formula  symmetry  case  functional  remark  result  lab value
Fe8Co7Ni  P4/mmm  -  WC  -  density of states N(E) averaged over approximately E_F ± 0.4 eV 0.832 states/eV per atom; spin polarisation in the vicinity of the Fermi level -61.95 %; highest spin magnetic moment among all atomic sites 2.776 Bohr magnetons  -
W2Sn2SSe7  P3m1  -  DFT-r2SCAN  -  density of states N(E) averaged over approximately E_F ± 0.4 eV 0.202 states/eV per atom  -
VTiO₄  P4̄2₁m, no. 113  biaxial ε_∥ = +1%, (001) plane  DFT-PBEsol  -  density of states N(E) averaged over approximately E_F ± 0.4 eV 0.397 states/eV per atom; spin polarisation in the vicinity of the Fermi level 79.97 %; highest spin magnetic moment among all atomic sites 0.920 Bohr magnetons; strain-induced change in total energy 2.186 meV per atom; mean in-plane normal stress in the tension-positive convention 3.807 GPa  -
cobalt pentlandite (Co₉S₈)  -  -2% strain applied along the [001] axis  DFT (LDA)  -  density of states N(E) averaged over approximately E_F ± 0.4 eV 0.375 states/eV per atom; strain-induced change in total energy 3.966 meV per atom; uniaxial tensile stress (negative in compression) -5.056 GPa  -
Ti₄HfSe₁₀  P3̄m1, no. 164  -  PBE+D3(BJ)  -  density of states N(E) averaged over approximately E_F ± 0.4 eV 0.295 states/eV per atom  -
Hf5NbC2N4  P-3m1  -  PW91  -  density of states N(E) averaged over approximately E_F ± 0.4 eV 0.290 states/eV per atom  -
NbRe₃S₅Se₃  P3m1, no. 156  -  r2SCAN+D3(BJ)  -  density of states N(E) averaged over approximately E_F ± 0.4 eV 0.687 states/eV per atom  -
CsFe2Se3  Cmcm  -  AM05  not the ground state  density of states N(E) averaged over approximately E_F ± 0.4 eV 0.782 states/eV per atom; spin polarisation in the vicinity of the Fermi level 19.73 %; highest spin magnetic moment among all atomic sites 2.568 Bohr magnetons  ordered moment = 1.705 μB (single crystal, for Fe, 4 K, single-crystal neutron diffraction)
Hf3Ta2NbC6  C2/m  -1% biaxial strain in the (001) plane  DFT-PBE  -  density of states N(E) averaged over approximately E_F ± 0.4 eV 0.279 states/eV per atom; strain-induced change in total energy 4.371 meV per atom; mean in-plane normal stress in the tension-positive convention -5.940 GPa  -
HfNbTi2O8  Pmmm  -  DFT-r2SCAN  -  density of states N(E) averaged over approximately E_F ± 0.4 eV 0.383 states/eV per atom  -
AlMg  Imma, no. 74  -  DFT (LDA)  -  density of states N(E) averaged over approximately E_F ± 0.4 eV 0.422 states/eV per atom  -
FeCuSeTe  Pmm2, no. 25  biaxial ε_∥ = -0.8%, (001) plane  DFT (LDA)  doubtful  density of states N(E) averaged over approximately E_F ± 0.4 eV 0.415 states/eV per atom  -
WMoSe2Te2  Pm  +1% uniaxial strain along [100]  TPSS  -  density of states N(E) averaged over approximately E_F ± 0.4 eV 0.308 states/eV per atom  -
NbW2MoS8  P3m1  -1.5% biaxial strain in the (0001) plane  GFN1-xTB (tight binding)  doubtful: it relaxed to a cell whose proportions differ from the given one's by over 8%  density of states N(E) averaged over approximately E_F ± 0.4 eV 0.263 states/eV per atom; strain-induced change in total energy 4.794 meV per atom; mean in-plane normal stress in the tension-positive convention -3.187 GPa  -
Sr₄SbNbO₈  C2/m, no. 12  -  DFT-PBEsol  doubtful  density of states N(E) averaged over approximately E_F ± 0.4 eV 0.141 states/eV per atom  -
Mo₂HfN₃  C2/m, no. 12  +1.6% strain applied along the [010] axis  r2SCAN+rVV10  -  density of states N(E) averaged over approximately E_F ± 0.4 eV 0.342 states/eV per atom  -